Computed values

Li₅MnPt₆ (Immm, #71) by HSE06 (remark: not the ground state) -> E_form -0.62 eV per atom
ScGe₃BiTe₆ (R3m, #160), at 4 GPa by v2-sregTM (remark: doubtful: the average over energy may be far from the value at the Fermi level itself, and can even change the other way) -> DOS within ~0.4 eV of E_F 0.282 states/eV per atom
InAlP₂ (P4̄m2, #115), at 2 GPa by PBEsol -> harmonic mean of the directional hole effective masses 0.257 m₀
KNaSr₂Cl₆ (R3, #146), +2.25% uniaxial deformation along [112̄0] by PBEsol (remark: doubtful) -> harmonic mean of the directional hole effective masses 1.488 m₀
silver tetrathioarsenate (I4̄2m, #121) by r2SCAN -> cell length a 5.719 Å, unit-cell parameter c 11.09 Å, crystallographic density D_x 4.822 g/cm3, ⟨d_NN⟩ 2.331 Å
hcp cobalt metal by r2SCAN-L -> mean atomic volume 10.6 Å3/atom; vs measured: volume = 11.08 Å³/atom (diffraction)
Be2Mg3Se2Te3 (R3m), +2% biaxial strain in the (0001) plane by r2SCAN -> mean atomic volume 27.1 Å3/atom
BaLaFeTiO₆ (I4̄, #82) by PBEsol+DMFT (remark: not the ground state) -> maximum long-time d-shell magnetic moment in the paramagnetic phase 4.665 μB, largest instantaneous d-electron local moment 4.697 μB
NbCrSe5 (P21/m) by rev-vdW-DF2 -> E_form -0.59 eV per atom
Lu2Zn3Si (Fmmm) by PBEsol -> lowest zone-center optical phonon frequency (negative if imaginary) -34.11 cm^-1
Hf₂Pt₆B (Fm3̄m, #225) by SevenNet-l3i5 (machine-learned potential) -> stiffness matrix element C11 271.6 GPa, stiffness matrix element C12 196.6 GPa, stiffness matrix element C44 -35.30 GPa
Pt₅NiSb (P4/mmm, #123) by SOGGA11 -> DOS within ~0.4 eV of E_F 1.068 states/eV per atom, largest local spin magnetic moment μ_spin 0.722 μB
rutile vanadium(IV) oxide (P4₂/mnm, #136) by PBEsol+U -> magnetic moment 0.33 μ_B/atom
BaMgIn3 (I-4m2), at 2 GPa by r2SCAN -> volumetric change -4.367 %
NaCN (Cc), at 0.5 GPa by HISS (remark: doubtful) -> harmonic mean of the directional hole effective masses 3.714 m₀
Cd₂STe (R3m, #160), R3m configuration, 38% heteroatomic pairs by SevenNet-l3i5 (machine-learned potential) -> E_form -0.51 eV per atom